We ran optPBE-vdW on o-FeLuO3 and found that its electronic DOS in a window of about ±0.4 eV centered on the Fermi energy is 0.661 states/eV per atom, its spin polarisation near the Fermi level is -48.48 % and its largest local spin magnetic moment μ_spin is 2.945 Bohr magnetons. As measured, FeLuO3 (P63cm) has an ordered moment of 2.84 μB (for Fe, at 6 K, by neutron diffraction, on a bulk sol-gel sample).

We ran DFT-HSE06 on a Cl_O center in OsAcRb2O6 (space group Fm-3m) (16.7% Cl-doped) and found that its electronic DOS in a window of about ±0.4 eV centered on the Fermi energy is 0.509 states/eV per atom.